r2SCAN meta-GGA predicts that LaUO2(CN2) in Cm has an atomic volume of 16 Å3/atom.
r2SCAN+rVV10 gives FeIn2Se4 in I-42m an atomic volume of 27 Å3/atom.
r2SCAN meta-GGA gives Eu5(BO3)3Cl in C2221 an atomic volume of 14 Å3/atom.
r2SCAN meta-GGA gives BaCuZnSi2 in I-4m2 an atomic volume of 20 Å3/atom.
r2SCAN+rVV10 gives VTe3 in P21/m an atomic volume of 28 Å3/atom.
Experimentally, SrCuF4 (I4/mcm) has a volume of 14.16 Å³/atom (diffraction). r2SCAN+U predicts that SrCuF4 in I41/a has an atomic volume of 14 Å3/atom.
r2SCAN meta-GGA predicts that CaPd3In5 in Cmcm has an atomic volume of 23 Å3/atom.
r2SCAN+rVV10 gives K3CmAs2S8 in C2/c an atomic volume of 27 Å3/atom.
r2SCAN meta-GGA predicts that Sc2Rh4ZnAl in P4/mmm has an atomic volume of 15 Å3/atom.
r2SCAN meta-GGA gives Sc4CuAgAu2 in R-3m an atomic volume of 19 Å3/atom.
r2SCAN meta-GGA gives Co3Be2Ge in P-3m1 an atomic volume of 10 Å3/atom.
r2SCAN+U gives CuMn2O5 in Cc an atomic volume of 10 Å3/atom.